W2MoSe4Te2 [P3m1]
functional: PBEsol+DMFT
theoretical VBM–CBM gap: 0.6 eV

orthorhombic Cd3SnSeTe3 [Amm2, orthorhombic]
functional: HSE06
enthalpy of formation: -0.4 eV atom⁻¹

Ba2ZnWO6 [Fm-3m]
functional: HSE06
average volume per atom: 13 A^3/atom
expt.: volume = 13.37 Å³/atom (diffraction)

hexagonal Hg2Eu [P6/mmm, hexagonal]
functional: N12
magnetic moment per atom: 2.3 μB/atom

LaSn2BiO6 [R-3], +1% uniaxial strain along [11-20]
functional: optB88-vdW
theoretical minimum direct energy gap: 1.275 eV

rhombohedral In4Ti7 [R-3m, rhombohedral], uniaxial strain ε = +1% along [0001]
functional: MACE-MPA-0 (machine-learned potential)
average volume per atom: 19 A^3/atom

CdHg2Zn2Te5 [R3m]
functional: SevenNet-l3i5 (machine-learned potential)
average volume per atom: 34 A^3/atom

Au4Sn2BiSb [I-4m2]
functional: SevenNet-0 (machine-learned potential)
enthalpy of formation: 0.0 eV atom⁻¹

orthorhombic Au2V [Cmcm, orthorhombic], (010) in-plane biaxial strain of +3.6%, no out-of-plane cell relaxation
functional: vdW-DF2
mean density of states in a window of roughly ±0.4 eV centred on E_F: 0.893 states/eV per atom
maximum local spin moment: 2.368 μB

cubic Al2Ni [Fm-3m, cubic], keeping the NiSi2 lattice
functional: GGA-PBEsol
mean density of states in a window of roughly ±0.2 eV centred on E_F: 0.393 states/eV per atom
average band velocity magnitude at E_F: 9.450 10⁵ m/s
maximum local spin moment: 0.000 μB

cubic Ag3Hf [Pm-3m, cubic]
functional: r²SCAN
theoretical VBM–CBM gap: 0.0 eV

rhombohedral HgPtF6 [R-3, rhombohedral]
functional: HSE06
theoretical minimum direct energy gap: 3.675 eV

trigonal Cr3W3C2N4 [P3m1, trigonal], keeping the Nb3Cr3C2N4 lattice
functional: MS-B86bl
magnetic moment per atom: 0.6 μB/atom

tetragonal Ir8Fe [I4/mmm, tetragonal]
functional: r²SCAN+rVV10
remark: doubtful: the average over energy may be far from the value at the Fermi level itself, and can even change the other way
mean density of states in a window of roughly ±0.2 eV centred on E_F: 0.885 states/eV per atom

rhombohedral MgCaC2N4 [R-3m, rhombohedral]
functional: DD-r²SCANH
theoretical minimum direct energy gap: 6.393 eV

rhombohedral Al2Cr5CN2 [R-3m, rhombohedral], AFM stacking of FM (11-20) layers
functional: GGA-PBEsol
magnetic moment per atom: 0.0 μB/atom

Cs5AuO2Te [P4/mmm]
functional: B1WC
theoretical VBM–CBM gap: 2.4 eV

monoclinic VNbTi2O8F2 [Cm, monoclinic]
functional: HSE06
average volume per atom: 15 A^3/atom

stannite Cu2HgGeS4 [I-42m], -3% biaxial strain in the (110) plane, other dimensions held
functional: HISS
theoretical VBM–CBM gap: 1.7 eV
expt.: unstrained Cu2HgGeS4 (high-temperature orthorhombic, Pmn21): band gap = 1.6 eV

rhombohedral RuSc4 [R-3m, rhombohedral]
functional: GGA-PBEsol
average volume per atom: 20 A^3/atom

Fe2N [P-31m]
functional: SCAN
magnetic moment per atom: 1.3 μB/atom
expt.: Fe2N (ζ, Pbcn): saturation moment per atom = 0.033 μB

tetragonal InAg2BS4 [I-4, tetragonal]
functional: AM05
directionally averaged hole effective mass (harmonic mean): 0.762 m₀

orthorhombic Ni2Rh4WTa [Amm2, orthorhombic]
functional: HSE06
theoretical VBM–CBM gap: 0.0 eV

VSb3S8 [R-3m], on the lattice of VSb3Se8
functional: HSE06+D3(BJ)
magnetic moment per atom: 0.2 μB/atom

orthorhombic tellurium disulfide (TeS2) [P2_12_12_1, orthorhombic]
functional: r²SCAN
remark: doubtful: it includes the strain energy of another functional's geometry
enthalpy of formation: 0.1 eV atom⁻¹

trigonal AlB2N2P [P3m1, trigonal], pressure: 6 GPa
functional: WC
remark: doubtful: the gap is so narrow that the bands may be crossed or inverted
theoretical minimum direct energy gap: 1.008 eV

rhombohedral MnAg2TeO6 [R3, rhombohedral]
functional: mBEEF
maximum local spin moment: 2.822 μB
median photon energy of the optical transitions: 4.799 eV

cubic ZnLi4Hf [F-43m, cubic]
functional: SOGGA
enthalpy of formation: 0.3 eV atom⁻¹

monoclinic PbRuLaSi [P2_1/m, monoclinic], uniaxial strain ε = +2% along [010]
functional: HSE06
theoretical VBM–CBM gap: 0.0 eV

NiMn [P4/mmm]
functional: GGA-PBEsol
S-wave velocity of the polycrystalline material: 3.538 km s⁻¹
Debye characteristic temperature from elastic data: 526.8 K
expt.: NiMn (L1_0, P4/mmm): Debye temperature = 422 K (calorimetric, low-temperature specific heat)

Rb2GeBr3Cl2I [P1]
functional: optB88-vdW
electron band mass: 0.89 m₀

Nb2Co4Pt3 [P-3m1]
functional: SevenNet-l3i5 (machine-learned potential)
remark: without LO-TO splitting
highest phonon wavenumber at q = 0 (without LO–TO splitting): 210 1/cm